1. galena (lead(II) sulfide), at p = 8 GPa: SevenNet-0 (machine-learned potential) volume 24.0 Å³ per atom; vs lab value: PbS (Fm-3m) at ambient pressure: volume = 25.98 Å³/atom (200 K, diffraction)
2. Ge2Sn (P-3m1, #164): GFN1-xTB (tight binding) volume 27.0 Å³ per atom
3. KLaTiO4 (P4/nmm), +1.6% biaxial strain in the (001) plane: DFT (r2SCAN) volume 14.4 Å³ per atom; vs lab value: unstrained KLaTiO4 (P4/nmm): volume = 14.20 Å³/atom (298 K, diffraction)
4. Hf2Sb (P4/nmm, #129): DFT (PBE) volume 22.2 Å³ per atom
5. ZrHf7N8 (P-6m2, #187), ε_biax = +1% in the (10-10) plane: MACE-MPA-0 (machine-learned potential) volume 11.9 Å³ per atom
6. GaSe (gallium selenide) (P63/mmc, #194), ε_biax = +2% in the (11-20) plane: DFT (PBE) volume 22.2 Å³ per atom; vs lab value: unstrained GaSe (P-6m2): volume = 24.14 Å³/atom (diffraction)
7. TiTa2Hf2Se10 (P3m1, #156), ε_biax = +1% in the (0001) plane: PBE+D3(BJ) volume 22.4 Å³ per atom
8. Hg2Ir2O7 (Fd-3m, #227): DFT (PBE) volume 12.5 Å³ per atom
9. GaAl2B3N6 (Cm), +1.5% uniaxial strain along [010]: PBE+D3(BJ) volume 9.0 Å³ per atom
10. NaKGeAs2 (Ima2, #46), ε_biax = -1% in the (001) plane: WC volume 27.9 Å³ per atom
11. GeScSbSe4 (I-4m2): DFT (PBEsol) volume 24.3 Å³ per atom
12. B2 VRu (Pm-3m): DFT (PBEsol) volume 13.1 Å³ per atom; vs lab value: volume = 13.37 Å³/atom (diffraction)
13. WP (P63mc): DFT (r2SCAN) volume 16.3 Å³ per atom; vs lab value: WP (Pnma): volume = 14.39 Å³/atom (diffraction)
14. zinc-blende aluminum arsenide (F-43m, #216): PBE+D3(BJ) volume 22.8 Å³ per atom; vs lab value: volume = 22.67 Å³/atom (diffraction)
15. SnLa2N2S2 (P-6m2, #187), at p = 2 GPa: PET-OMAD-S (machine-learned potential) volume 19.7 Å³ per atom
16. Ni3Cu3Sb2 (Pmm2): DFT-LDA volume 12.8 Å³ per atom
17. PtHfS2Se2 (P3m1, #156): DFT-LDA volume 20.2 Å³ per atom
18. TiSiC2 (R3m): AM05 volume 11.6 Å³ per atom
19. WNbTa2O8 (C2/m, #12): PET-OMat-S (machine-learned potential) volume 12.3 Å³ per atom
20. Cu2NiCo2 (P3m1, #156), ε_[0001] = -1.5%, uniaxial: PET-OMat-S (machine-learned potential) volume 11.1 Å³ per atom
21. SnGe7 (P3m1, #156): GFN1-xTB (tight binding) volume 25.2 Å³ per atom
22. RuAl (ruthenium aluminide) (P-6m2, #187): DFT (PBE) volume 14.1 Å³ per atom; vs lab value: RuAl (Pm-3m): volume = 13.39 Å³/atom (diffraction)
23. β-titanium: MACE-MPA-0 (machine-learned potential) volume 17.0 Å³ per atom; vs lab value: volume = 17.68 Å³/atom (298 K, diffraction)
24. NiMn (R-3m, #166): SevenNet-0 (machine-learned potential) (remark: not the ground state) volume 10.9 Å³ per atom; vs lab value: NiMn (P4/mmm): volume = 11.89 Å³/atom (diffraction)